r2SCAN+rVV10 predicts that F5 O1 Sn2 [C2/m] has a cell volume per atom of 14 Å^3/atom. When it is measured, the volume is 14.19 Å³/atom (293 K, diffraction).
DFT (PBE) gives C3 Nb6 Te5 [Cm] a crystal density of 6.63 g/cc, an E_coh per atom of 6.03 eV/atom and a D(EF) of 0.57 per eV per atom.
r2SCAN+rVV10 gives Al1 Ba1 Li1 Sb2 [I4̄m2] an E_form of -0.8 eV/atom.
r2SCAN+rVV10 predicts that Cs1 Na1 Rb1 Sb1 [F4̄3m] has a calculated Eg (direct) of 1.43 eV.